First-principles data

Task: estimate the HSE06 hybrid DFT result for Cs2RbNbTe4 (I-42m).
Answer: theoretical least direct gap 1.85 eV, theoretical band gap with spin-orbit coupling 1.69 eV and theoretical least direct gap with spin-orbit coupling 1.69 eV

Task: estimate the HSE06 hybrid DFT result for RbCu2ICl2 (P21/m).
Answer: theoretical least direct gap 3.53 eV, theoretical band gap with spin-orbit coupling 3.45 eV and theoretical least direct gap with spin-orbit coupling 3.45 eV

Q: What does HSE06 hybrid DFT give for NaHoSe2 (R-3m) (remark: 4f levels left out)?
A: The theoretical least direct gap is 3.71 eV.

Q: What does HSE06 hybrid DFT give for TlAg2InCl6 (R3)?
A: The theoretical least direct gap is 3.58 eV, the theoretical band gap with spin-orbit coupling is 3.46 eV and the theoretical least direct gap with spin-orbit coupling is 3.55 eV.

Q: What does r2SCAN+rVV10 give for C22H20N4O6 (P-1)?
A: The theoretical least direct gap is 2.55 eV.

Task: estimate the HSE06 hybrid DFT result for GdZrF7 (P21).
Answer: theoretical least direct gap 8.46 eV

Task: estimate the HSE06 hybrid DFT result for alpha-TeO2.
Answer: theoretical least direct gap 4.21 eV, theoretical band gap with spin-orbit coupling 4.06 eV and theoretical least direct gap with spin-orbit coupling 4.11 eV
In the lab, TeO2 (P41212) shows a smallest direct gap of 3.79 eV (alpha-TeO2 (paratellurite), powder, diffuse reflectance spectroscopy) and an optical gap of 3.75 eV (α).

Q: What does GW (G0W0@r2SCAN) give for AgAlSnSe4 (I-4)?
A: The theoretical least direct gap is 2.34 eV, the quasiparticle weight at valence top is 0.76, the quasiparticle weight at conduction bottom is 0.79, the theoretical band gap with spin-orbit coupling is 2.25 eV and the theoretical least direct gap with spin-orbit coupling is 2.25 eV.
In the lab, AgAlSnSe4 (tetragonal) shows a band gap of 1.85 eV.

Task: estimate the HSE06 hybrid DFT result for Rb3CaGe2Cl9 (P-3m1).
Answer: theoretical least direct gap 3.26 eV and theoretical band gap with spin-orbit coupling 3.22 eV

Task: estimate the HSE06 hybrid DFT result for RbK5H6 (C2/m).
Answer: theoretical least direct gap 4.36 eV and theoretical band gap with spin-orbit coupling 4.36 eV

Task: estimate the r2SCAN+U result for Na2MgMn2O6 (C2/m).
Answer: theoretical least direct gap 2.73 eV

Q: What does HSE06 hybrid DFT give for AlSb2Te2BrCl4 (C2/c)?
A: The theoretical least direct gap is 1.16 eV, the theoretical band gap with spin-orbit coupling is 0.95 eV and the theoretical least direct gap with spin-orbit coupling is 0.95 eV.

Q: What does r2SCAN+rVV10 give for CuAuF5 (C2/c)?
A: The theoretical least direct gap is 1.55 eV and the theoretical band gap with spin-orbit coupling is 1.53 eV.

Task: estimate the HSE06 hybrid DFT result for ZrTiO4 (P1).
Answer: theoretical least direct gap 4.41 eV and theoretical band gap with spin-orbit coupling 4.40 eV
Experiment gives ZrTiO4 (alloy, Pbcn) a band gap of 3.65 eV (diffuse reflectance at room temperature).

Task: estimate the HSE06 hybrid DFT result for RbNbSi3O9 (P-6c2).
Answer: theoretical least direct gap 5.14 eV and theoretical band gap with spin-orbit coupling 5.12 eV

Task: estimate the HSE06 hybrid DFT result for Tl4IBr3 (Cmmm).
Answer: theoretical least direct gap 2.49 eV, theoretical band gap with spin-orbit coupling 2.20 eV and theoretical least direct gap with spin-orbit coupling 2.20 eV

Task: estimate the r2SCAN+rVV10 result for Pb5PoS4 (Immm).
Answer: theoretical least direct gap 0.07 eV and theoretical band gap with spin-orbit coupling 0.00 eV

Q: What does GW (G0W0@r2SCAN) give for GaVO4 (C2/m)?
A: The theoretical least direct gap is 4.09 eV, the quasiparticle weight at valence top is 0.73, the quasiparticle weight at conduction bottom is 0.72, the theoretical band gap with spin-orbit coupling is 4.00 eV and the theoretical least direct gap with spin-orbit coupling is 4.08 eV.

Task: estimate the GW (G0W0@HSE06) result for Hg2CdSe3 (Cc).
Answer: theoretical least direct gap 0.47 eV, quasiparticle weight at valence top 0.73 and quasiparticle weight at conduction bottom 0.75

Q: What does r2SCAN+U give for T′-Pr2CuO4 (I4/mmm) (remark: 4f levels left out)?
A: The theoretical least direct gap is 1.09 eV.

Task: estimate the HSE06 hybrid DFT result for RbUNbO6 (Imma).
Answer: theoretical least direct gap 3.42 eV, theoretical band gap with spin-orbit coupling 3.14 eV and theoretical least direct gap with spin-orbit coupling 3.16 eV

Task: estimate the r2SCAN+U result for CuZnW2O8 (P1).
Answer: theoretical least direct gap 2.17 eV and theoretical band gap with spin-orbit coupling 2.08 eV

Task: estimate the GW (G0W0@r2SCAN) result for Li4OsH6 (R-3c).
Answer: theoretical least direct gap 4.68 eV, quasiparticle weight at valence top 0.76, quasiparticle weight at conduction bottom 0.81, theoretical band gap with spin-orbit coupling 4.41 eV and theoretical least direct gap with spin-orbit coupling 4.41 eV

Q: What does HSE06 hybrid DFT give for MgAlVO4 (Imma)?
A: The theoretical least direct gap is 3.16 eV.

Task: estimate the HSE06 hybrid DFT result for Mn3Sn(PO4)6 (P1).
Answer: theoretical least direct gap 0.79 eV and theoretical band gap with spin-orbit coupling 0.77 eV

Q: What does HSE06 hybrid DFT give for Cs2IrBr6 (Fm-3m)?
A: The theoretical least direct gap is 1.25 eV.

Task: estimate the HSE06 hybrid DFT result for n = 2 Ruddlesden–Popper Ba3Hf2S7.
Answer: theoretical least direct gap 1.82 eV, theoretical band gap with spin-orbit coupling 1.49 eV and theoretical least direct gap with spin-orbit coupling 1.72 eV

Q: What does r2SCAN meta-GGA give for Na2Te2O5 (C2/c)?
A: The theoretical least direct gap is 3.39 eV and the theoretical band gap with spin-orbit coupling is 3.33 eV.

Q: What does HSE06 hybrid DFT give for Na4AgTeO6 (C2/c)?
A: The theoretical least direct gap is 2.75 eV and the theoretical band gap with spin-orbit coupling is 1.96 eV.

Task: estimate the HSE06 hybrid DFT result for YbMgCdP2 (P3m1).
Answer: theoretical least direct gap 1.47 eV, theoretical band gap with spin-orbit coupling 0.93 eV and theoretical least direct gap with spin-orbit coupling 1.15 eV

Task: estimate the r2SCAN+U+rVV10 result for Rb3CdMn2Cl9 (P-3m1).
Answer: theoretical least direct gap 3.49 eV

Task: estimate the HSE06 hybrid DFT result for PbGa2Cl2F6 (P-3m1).
Answer: theoretical least direct gap 6.20 eV, theoretical band gap with spin-orbit coupling 5.81 eV and theoretical least direct gap with spin-orbit coupling 5.81 eV